First-principles data

## Cs2ZnBr4 in Pnma
HSEsol results
volume: 38 Å³ per atom
experimental value: volume 38.24 Å³/atom (diffraction)

## α-samarium metaborate
PBE0 results
volume: 10 Å³ per atom
experimental value: volume 10.00 Å³/atom (diffraction)

## AgSO4 in C2/c
DFT-r2SCAN results
volume: 14 Å³ per atom

## tetragonal PrCo4B4 in P4_2/n
DFT-PBE results
volume: 11 Å³ per atom

## Mg2Ag3 in P42/m
DFT-r2SCAN results
volume: 18 Å³ per atom

## tetragonal KPdCrF6 in P4/nmm
r2SCAN+U results
volume: 15 Å³ per atom

## monoclinic K2Ag4Cr3O12 in C2/m
r2SCAN+U results
volume: 15 Å³ per atom

## tetragonal Ir2RhSi in I4/mcm
DFT-PBE results
volume: 14 Å³ per atom

## triclinic AuTeBr7 in P-1
r2SCAN+rVV10 results
volume: 33 Å³ per atom

## Ba4PbBiO8 in P2/m
DFT-r2SCAN results
volume: 18 Å³ per atom

## monoclinic Ti7F27 in C2
r2SCANh results
volume: 20 Å³ per atom

## hexagonal TiOF2 (titanium oxydifluoride) in P-6m2
r2SCAN+U results
volume: 15 Å³ per atom

## tetragonal KZnMoF6 in P4/nmm
DFT-r2SCAN results
volume: 15 Å³ per atom

## trigonal Cs2SiF6 (caesium hexafluorosilicate) in P-3m1
DFT-r2SCAN results
volume: 17 Å³ per atom
experimental value: Cs2SiF6 (Fm-3m): volume 19.52 Å³/atom (diffraction)

## orthorhombic RbAgO2 in Cmcm
r2SCAN+rVV10 results
volume: 20 Å³ per atom

## tetragonal CoF4 (cobalt(IV) fluoride) in I4_1md
DFT-HSE06 results
volume: 11 Å³ per atom